Computed values

r2SCAN+rVV10 gives SrAsBr (space group P4mm) a formation energy of -1.68 eV per atom.
r2SCAN+rVV10 gives scheelite-type lead tungstate a formation energy of -2.11 eV per atom. In experiments on it, the formation enthalpy is -1.937 eV/atom (298 K, Kubaschewski's thermochemical tables).
DFT-r2SCAN predicts that MgC2 (space group P42/mnm) has a formation energy of 0.31 eV per atom. In the lab, it shows a formation enthalpy of 21 kcal/mol (298 K).
DFT-r2SCAN gives Sr₆Ni₂ZnGe (space group Pmm2) a formation energy of -0.22 eV per atom.
r2SCAN+rVV10 gives Li4CdP2 (space group P3m1) a formation energy of -0.60 eV per atom.
DFT-r2SCAN predicts that Na2SnI4 (space group C2/m) has a formation energy of -1.07 eV per atom.
r2SCAN+rVV10 predicts that TlSnF₅ (space group P4/m) has a formation energy of -2.54 eV per atom.
DFT-r2SCAN gives V₆AlGe (space group Pm3̄) a formation energy of -0.28 eV per atom.
DFT-r2SCAN predicts that Sr2YbTl2H2 (space group I4/mmm) has a formation energy of -0.59 eV per atom.
DFT-r2SCAN predicts that Sc₂CoSi (space group Fm3̄m) has a formation energy of -0.54 eV per atom.
r2SCAN+D4 predicts that P-gold(I) bromide has a formation energy of -0.13 eV per atom. When it is measured, the formation enthalpy is -14 kJ/mol (powder, 298.15 K, evaluated thermochemical table).
DFT-r2SCAN predicts that TmB₂C₂ (space group P4/mbm) has a formation energy of -0.53 eV per atom.